Computed values

| Crystal | Symmetry | System | Method | Remark | Volume [Å^3/atom] | lab value |
|---|---|---|---|---|---|---|
| 1T-tungsten disulfide | - | - | rev-vdW-DF2 | - | 17.9 | WS2 (R3m): volume 17.74 Å³/atom (diffraction) |
| titanium arsenide | P63/mmc | +1% biaxial strain in the (0001) plane | PET-OMat-S (machine-learned potential) | - | 17.6 | - |
| LaBiFe2O6 | R3 | -2% biaxial strain in the (0001) plane | SevenNet-0 (machine-learned potential) | - | 12.4 | - |
| MnFeNi | Imm2 | +2.4% biaxial strain in the (001) plane | MACE-MPA-0 (machine-learned potential) | - | 11.7 | - |
| Ta2Nb3CN4 | Cm | - | PBEsol | - | 10.7 | - |
| Ba2TiSnO6 | P4/mmm | +1.5% biaxial strain in the (110) plane | PET-OMAD-S (machine-learned potential) | - | 13.6 | - |
| KCaCO3F | P-6m2 | +2% biaxial strain in the (0001) plane | PBE | - | 15.3 | unstrained KCaCO3F (P-6m2): volume 14.34 Å³/atom (295 K, diffraction) |
| c-sodium thioantimonate | - | - | revTPSS | - | 23.0 | Na3SbS4 (P-421c): volume 23.39 Å³/atom (diffraction) |
| fluorite-type PtGa2 | Fm-3m | -0.8% biaxial strain in the (001) plane | SevenNet-0 (machine-learned potential) | - | 18.0 | unstrained PtGa2 (Fm-3m): volume 17.21 Å³/atom (diffraction) |
| willemite-II silicon nitride | - | - | r2SCAN+D4 | - | 9.5 | Si3N4 (P63/m): volume 10.39 Å³/atom (200 K, diffraction) |
| Ge3HfO8 | Immm | - | PET-MAD-S 1.6 (machine-learned potential) | - | 10.2 | - |
| YAlO3 | R-3c | at 4 GPa | LDA | - | 9.6 | YAlO3 (P63/mmc) at ambient pressure: volume 12.34 Å³/atom (diffraction) |
| Bi5SbTe6 | P3m1 | - | GFN1-xTB (tight binding) | - | 30.0 | - |
| D03 Fe3Ni | - | at 6 GPa | PBEsol | - | 10.8 | - |
| cubic perovskite sodium tantalate | - | +3% biaxial strain in the (001) plane | SevenNet-0 (machine-learned potential) | - | 13.3 | unstrained NaTaO3 (Pm-3m): volume 12.15 Å³/atom (diffraction) |
| HfGe5N8 | I-4 | - | r²SCAN | - | 12.0 | - |
| Co3PtSi4 | R3 | at 4 GPa | PET-MAD-S 1.6 (machine-learned potential) | - | 11.3 | - |
| KInOSe | Pmm2 | -1.2% uniaxial strain along [100] | MACE-MPA-0 (machine-learned potential) | - | 26.1 | - |
| cubic perovskite PTO | - | started as Pmmm | MACE-MPA-0+D3(BJ) (machine-learned potential) | - | 12.3 | PbTiO3 (P4mm): volume 12.68 Å³/atom (298 K, diffraction) |
| HfMoN2 | P-6m2 | - | r²SCAN | - | 10.9 | - |
| TiZr2NbSi8 | Pmm2 | - | PBE | - | 15.7 | - |
| VTaC2 | P4/mmm | - | PBEsol | - | 10.0 | - |
| Ga3AlN2As2 | Cmm2 | - | MACE-MPA-0 (machine-learned potential) | doubtful: it relaxed to a cell whose proportions differ from the given one's by over 8% | 16.6 | - |
| SiGe7 | P-43m | - | AM05 | - | 23.0 | - |